Calculated properties

PSi (#164), (0001)-plane biaxial strain: -1% by rev-vdW-DF2 (remark: without LO-TO splitting) -> highest optical phonon frequency at Γ 550 1/cm [expt.: unstrained PSi (Cmc21): highest zone-centre phonon = 554 cm⁻¹ (polarised Raman)]
AgLa2Sn (#225) by r2SCAN-L -> volume per atom 29.6 Å^3/atom